[r²SCAN] Ba6Se3TeS2 (C2/m): volume = 36.7 Å³ per atom
[MACE-MPA-0 (machine-learned potential)] TaMoSi (Cmcm): shear modulus (Hill average) = 86.35 GPa, Young's modulus (Hill average) = 232.1 GPa, Poisson's ratio (Hill average) = 0.344, longitudinal speed of sound in a polycrystal = 5.778 km/s, transverse speed of sound in a polycrystal = 2.819 km/s, elastic Debye temperature = 377.9 K
[HSE06+D3] HBr phase III (remark: without LO-TO splitting): top optical phonon = 2446 cm⁻¹
[r²SCAN] Cs2HgIBr3 (Immm): density = 4.565 g/cm³, mean distance to the nearest neighbour = 3.062 Å, lattice constant a = 5.766 Å, lattice constant b = 5.875 Å, lattice constant c = 17.89 Å, mean distance from the I site to its 2 nearest neighbours = 2.937 Å
[GGA-PBEsol] CuAlBr4 (I-4): bulk modulus = 9 GPa
[DFT-LDA] AgIn2 (Fm-3m): lowest optical phonon at the zone centre (negative if imaginary) = 111.7 cm⁻¹
[r²SCAN] TiMo4 (R-3m): density = 9.187 g/cm³, mean distance to the nearest neighbour = 2.700 Å, lattice constant a = 4.442 Å, lattice constant c = 13.70 Å, mean distance from the Ti site to its 8 nearest neighbours = 2.748 Å
[r2SCAN+SOC] Cr3Si-type V3Pt: volume = 13.7 Å³ per atom [experimental value: volume 13.95 Å³/atom (diffraction)]